DFT results

Q: What does r²SCAN+rVV10 give for Al2InBiSe6 in C2/c?
A: The ΔE_hull is 56 meV per atom, the energy of cohesion is 3.62 eV per atom, the crystallographic density D_x is 5.38 g/cm3 and the formation energy per atom including spin-orbit coupling is -0.695 eV per atom.

Task: estimate the r2SCAN result for NbAlO4 in Pnc2.
Answer: theoretical minimum direct band gap 3.76 eV

Q: What does r2SCAN give for PaNiNaSe3 in Cmcm?
A: The magnitude of the Ni quadrupole coupling constant is 8.91 MHz and the highest Ni NQR frequency is 4.59 MHz.

Q: What does r2SCAN give for CoFeY2Ge2C in Cm?
A: The electronic DOS at the Fermi energy is 0.40 per eV per atom.

Q: What does r2SCAN give for ScTiPd4Al2 in P4/mmm?
A: The small-sphere absorption in water over the 400–700 nm range is 20 μm²/μm³ and the small-sphere absorption in water over the 700–1350 nm range is 6.9 μm²/μm³.

Q: What does r2SCAN give for ZnBiBa2O5 in Cmc21?
A: The visible transmittance T_vis at a film thickness of 10 nm is 86 %, the width of the hyperbolic region is 0.63 eV and the absorptive part ε_2 of the interband dielectric function averaged from 800 to 2500 nm is 0.04.

Q: What does r2SCAN give for Cu3Pt2Y in Imm2?
A: The average volume of yttrium atoms by Bader partitioning is 13.8 Å³, the average volume of platinum atoms by Bader partitioning is 20.7 Å³ and the average volume of copper atoms by Bader partitioning is 13.2 Å³.

Task: estimate the r2SCAN result for CeRhSb in Pnma.
Answer: 44 component of the elastic stiffness tensor in Voigt notation 40.9 GPa, 55 component of the elastic stiffness tensor in Voigt notation 41.8 GPa and 66 component of the elastic stiffness tensor in Voigt notation 42.4 GPa

Task: estimate the r2SCAN result for Si clathrate V.
Answer: V/N 23.3 Å^3/atom
Measurements on Si (Fd-3m) find a volume of 20.02 Å³/atom (diffraction).

Q: What does r2SCAN give for AuAgSc2 in P4/mmm?
A: The bulk resistivity times mean free path along the axis where the product is largest is 11.0 ×10⁻¹⁶ Ω m².

Task: estimate the r2SCAN result for PbBaSi2O6 in Cmcm.
Answer: average volume of barium atoms by Bader partitioning 24.7 Å³, average volume of lead atoms by Bader partitioning 27.3 Å³, average volume of silicon atoms by Bader partitioning 2.8 Å³ and average volume of oxygen atoms by Bader partitioning 16.5 Å³

Task: estimate the r2SCAN result for GaTaTi2C2 in P63/mmc.
Answer: magnitude of the Ta quadrupole coupling constant 443 MHz, highest Ta NQR frequency 94.9 MHz, principal EFG component V_zz at the Ga site -14.7 ×10²¹ V/m², quadrupole asymmetry parameter for gallium 0.00, magnitude of the Ga quadrupole coupling constant 60.6 MHz and highest Ga NQR frequency 30.3 MHz